Computed values

Na2SrMgBi2 (P-4m2, tetragonal)
functional: DFT (PBEsol)
elastic stiffness constant C44: 4.79 GPa
ν (Hill average): 0.317
longitudinal sound velocity v_l (polycrystalline): 2.576 km/s
polycrystalline transverse sound velocity: 1.334 km/s
Debye characteristic temperature from elastic data: 137.5 K

Ag2HgSiTeSe3 (Pmn2_1, orthorhombic)
functional: DFT (PBEsol)
mean atomic volume: 26.2 A^3/atom

MgGe2I6 (C2/m, monoclinic)
functional: SCAN+rVV10
mean atomic volume: 35.5 A^3/atom

TaCu3 (Fm-3m, cubic)
functional: TM
mean atomic volume: 12.9 A^3/atom

WSi2C3 (Imm2, orthorhombic)
functional: DFT (r2SCAN)
lattice parameter along the a axis: 3.035 angstrom
lattice constant b: 9.606 angstrom
c-axis lattice parameter: 4.612 angstrom
ρ: 6.818 g cm⁻³
mean nearest-neighbour distance: 1.903 angstrom
minimum first-shell coordination distance d_min of Si: 1.874 angstrom

MgIrAgIn (F-43m)
functional: DFT-LDA
average DOS within approximately ±0.2 eV of the Fermi level: 0.405 states/eV per atom
average Fermi velocity: 7.829 10⁵ m/s

MgZrO3 (Imma, orthorhombic)
functional: optPBE-vdW
mean atomic volume: 12.1 A^3/atom

InGaAsSb (P4mm), +0.75% biaxial strain in the (001) plane
functional: DFT (PBEsol)
mean atomic volume: 25.4 A^3/atom

β-SiC, +0.75% [110]/[001] shear strain
functional: DFT (r2SCAN)
E_strain: 0.475 meV per atom
shear component of the stress tensor: 1.974 GPa

Rh2PtNiAl4 (R-3m, rhombohedral), +4.5% [1-100]/[0001] shear strain
functional: MACE-MPA-0 (machine-learned potential)
lowest ω_opt(Γ) (< 0 if imaginary): 85.55 cm⁻¹

YAg5As (P4/mmm, tetragonal)
functional: HISS
calculated bandgap: 0.00 eV

AlBP2 (Pmn2_1, orthorhombic)
functional: hybrid DFT (HSE06)
calculated direct band gap: 1.372 eV

CaAgCuSi2 (I-4m2, tetragonal), at p = 1.5 GPa
functional: r²SCAN+SOC
average DOS within approximately ±0.2 eV of the Fermi level: 0.266 states/eV per atom

Cu2ZnAl2Se5 (Cm, monoclinic)
functional: DFT (r2SCAN)
ρ: 4.874 g cm⁻³
mean nearest-neighbour distance: 2.393 angstrom
lattice parameter along the a axis: 20.49 angstrom
lattice constant b: 3.942 angstrom
c-axis lattice parameter: 5.626 angstrom
angle between the a and c axes of the conventional cell: 105.9 °

Zn2NiSi (P6_3/mmc, hexagonal)
functional: PBEsol+DMFT
calculated bandgap: 0.00 eV

CaPbTe2 (R-3m, rhombohedral)
functional: DFT (PBEsol)
Debye characteristic temperature from elastic data: 200.2 K

CoGa (P2_13, cubic)
functional: DFT (r2SCAN)
remark: without LO-TO splitting
ω_max(Γ): 287 cm⁻¹

Sr3SSe2 (P-3m1, trigonal), under uniaxial strain of +1% in the [1-100] direction
functional: hybrid DFT (HSE06)
mean atomic volume: 29.8 A^3/atom

marcasite-type RuN2
functional: HSEsol
remark: without LO-TO splitting
ω_max(Γ): 1095 cm⁻¹

TiAg2Au (Fmmm)
functional: BEEF-vdW
total magnetic moment per atom: 0.25 μ_B/atom

Sr2PbO4 (Cmce, orthorhombic)
functional: DFT-LDA
remark: doubtful: it includes the strain energy of another functional's geometry
ΔH_f: -2.34 eV/atom
observed: Sr2PbO4 (Pbam): formation enthalpy = -1565 kJ/mol (powder, 298.15 K, isoperibol solution calorimetry in 6M HCl)

PbSi3CGe3 (Amm2, orthorhombic), biaxially strained by +2.25% in the (010) plane, cell otherwise fixed
functional: hybrid DFT (HSE06)
lowest ω_opt(Γ) (< 0 if imaginary): 53.77 cm⁻¹

Sc3InO (Pmmm, orthorhombic)
functional: DFT (r2SCAN)
lattice parameter along the a axis: 3.355 angstrom
lattice constant b: 4.291 angstrom
c-axis lattice parameter: 6.257 angstrom
ρ: 4.898 g cm⁻³
mean nearest-neighbour distance: 2.388 angstrom

Ni2CuIn3 (Cmmm, orthorhombic)
functional: optB88-vdW
mean atomic volume: 18.0 A^3/atom

Ga2AlB2P5 (R3m, rhombohedral), using the Ga2AlB2As5 cell parameters
functional: DFT (PBEsol)
remark: without LO-TO splitting
ω_max(Γ): 680 cm⁻¹

Ta2NbPt (Fm-3m)
functional: rev-vdW-DF2
ΔH_f: -0.31 eV/atom

K2LiScI6 (I4/m, tetragonal)
functional: PET-OMat-S (machine-learned potential)
mean atomic volume: 39.2 A^3/atom

K2NiF4-type Ca2SiO4
functional: DFT-LDA
calculated bandgap: 4.19 eV

ordered AlP0.5As0.5 (Pmc2_1, orthorhombic), under uniaxial strain of +1.5% in the [100] direction
functional: DFT (r2SCAN)
lattice parameter along the a axis: 3.993 angstrom
lattice constant b: 6.775 angstrom
c-axis lattice parameter: 6.448 angstrom
ρ: 3.044 g cm⁻³
mean nearest-neighbour distance: 2.397 angstrom
minimum first-shell coordination distance d_min of P: 2.371 angstrom

CsAlS2 (Ama2)
functional: hybrid DFT (HSE06)
calculated bandgap: 4.29 eV

RbKPdBr3Cl (Pm)
functional: hybrid DFT (HSE06)
mean atomic volume: 35.8 A^3/atom

Cu2GeS2Te (Imm2), +2% uniaxial strain along [010]
functional: HSE12s
calculated bandgap: 1.12 eV